DFT results

Formula	Symmetry	System	Method	Remark	Result	experiment
(11-20) Ti2C surface	No. 164	film 9.1 angstroms in thickness	r2SCAN+rVV10	-	work function φ 3.36 eV	-
ordered In0.125Ga0.875Sb	No. 25	neutral missing antimony atom (VSb) (site 2 of 6), 32 atoms per supercell	DFT-r2SCAN	-	calculated gap between the highest occupied and lowest unoccupied levels 0.000 eV	-
V2Pt3S3Se7	-	isolated sheet	DFT-HSE06	doubtful	valence band maximum below the vacuum level 5.83 eV	-
BaSiSe3	C2/m	(001) surface, 21.3 Å film	vdW-DF3-opt1	-	calculated minimum direct band gap 2.252 eV	-
Na2PdCl6	No. 148	isolated sheet, 1 monolayer	DFT-PBEsol	doubtful: it includes the strain energy of another functional's geometry	ΔHf -1.08 eV/atom	-
Ir2W2PO9	No. 6	middle pair	DFT-HSE06	doubtful: it includes the strain energy of another functional's geometry	energy change ΔE on forming the pair from isolated defects -1.083 eV	-
NaCaLaF6	P3	Hf substituting for La, 1 in 6	DFT-r2SCAN	-	lattice parameter along the a axis 6.066 angstrom; c-axis lattice parameter 3.685 angstrom; doped-site bond distance d_avg, averaged over the 9 nearest neighbours 2.177 angstrom; relative change in volume per atom -1.629 %	-
Na2HgSe2	No. 139	-	DFT (LDA)	doubtful: it includes the strain energy of another functional's geometry	ΔHf -0.67 eV/atom	-
CaAu2Si2	No. 139	-	DFT-r2SCAN	-	lattice parameter along the a axis 4.332 angstrom; c-axis lattice parameter 10.05 angstrom; density 8.636 g/cc; avg. NN distance rNN 2.601 angstrom; smallest interatomic separation 2.311 angstrom	a = 4.32, c = 10.02 Å (diffraction)
Zr4MnRh3	No. 123	-	r2SCAN+rVV10	-	calculated E_gap 0.00 eV	-
CdHgZn2Te4	No. 38	neutral tellurium self-interstitial (Te_i), 32 atoms per supercell	DD-RSH-CAM	-	calculated maximum bandgap in the neighbourhood of the Fermi energy 0.869 eV; calculated gap between the highest occupied and lowest unoccupied levels 0.869 eV	-
Bi2In2Te3S3	No. 6	-	rev-vdW-DF2	-	ΔE_mix vs. R3m BiInS3 and R3m BiInTe3 37.88 meV/atom	-
ordered Sr0.5Ca0.5Si2	No. 119	zirconium incorporated on the calcium sublattice (ZrCa), 1 of 5 replaced	DFT-r2SCAN	-	lattice parameter along the a axis 4.340 angstrom; c-axis lattice parameter 13.53 angstrom; doped-site bond distance d_avg, averaged over the 12 nearest neighbours 3.140 angstrom; relative change in volume per atom -1.768 %	-
15R-ZnS	No. 160	gold incorporated on the zinc sublattice (AuZn) (site 4 of 5), 1 of 15 replaced	vdW-DF2	doubtful: it includes the strain energy of another functional's geometry	substitution energy E_sub 3.12 eV	-
Mg3Sn2ZnO6	No. 6	neutral missing tin atom (VSn) (site 1 of 2), 24 atoms per supercell	HSE06+D3(BJ)	-	calculated maximum bandgap in the neighbourhood of the Fermi energy 1.427 eV; calculated gap between the highest occupied and lowest unoccupied levels 1.421 eV	-
MnFe2Ni	No. 156	-	DFT-HSE06	-	magnetic moment 2.69 μB/atom	-